[r²SCAN+rVV10] RbCo2TaS4 in Cm, #8: total magnetic moment per atom = 0.00 Bohr magnetons per atom
[DD-r²SCANH with spin-orbit coupling] TlInSe2 in I4/mcm, #140: theoretical energy gap = 1.03 eV [experiment: band gap 1.22 eV (single crystal, 300 K, indirect)]
[r²SCAN] Lu2Hf2O7 in P1, #1: formation energy from the elements = -3.81 eV atom⁻¹
[r²SCAN+rVV10] CsBeCl3 in P31, #144: total magnetic moment per atom = 0.00 Bohr magnetons per atom
[r²SCAN+rVV10] ZnIn2S4 in P3m1, #156: formation energy from the elements = -0.76 eV atom⁻¹
[r²SCAN] CeBeN2 in Cmcm, #63: density = 6.73 g cm⁻³, cohesive energy per atom = 5.75 eV atom⁻¹
[r²SCAN+rVV10] Li2ZnSiS4 in I-4, #82: density = 2.56 g cm⁻³, energy relative to the most stable decomposition products = -24 meV atom⁻¹, cohesive energy per atom = 3.93 eV atom⁻¹
[r²SCAN] K4SnSb2F14 in P-1, #2: volume = 16.2 Å³/atom [experiment: volume 16.50 Å³/atom (298 K, diffraction)]
[r²SCAN+rVV10] RbTaReO6 in Imma, #74: maximum atomic magnetic moment μ_max = 0.42 μB, spontaneous magnetization = 0.09 T, absolute spin polarisation at the Fermi level = 100 %, ferromagnetic stabilization energy relative to the lowest competing magnetic order = 14 meV per magnetic atom
[r²SCAN] TlPb3 in Pm-3m, #221: formation energy from the elements = -0.01 eV atom⁻¹
[DD-RSH-CAM with spin-orbit coupling] Ca3(CN2)Te2 in C2/m: theoretical DD-RSH-CAM Eg(min. direct) − Eg(fundamental) = 0.38 eV
[r²SCAN+U] Ni4MnO5 in C2/m, #12: formation energy from the elements = -1.38 eV atom⁻¹